First-principles data

CePO₄ (cerium phosphate) (P2₁/c) by PBE0 -> bulk modulus 115 GPa; vs expt.: bulk modulus = 121 GPa (polycrystal)
AlB2-type MgB2 (P6/mmm), on the r2SCAN structure by RPA -> bulk modulus 146 GPa; vs expt.: bulk modulus = 155 GPa (hexagonal MgB2 (AlB2 type), powder, 300 K, synchrotron x-ray diffraction in diamond anvil cell)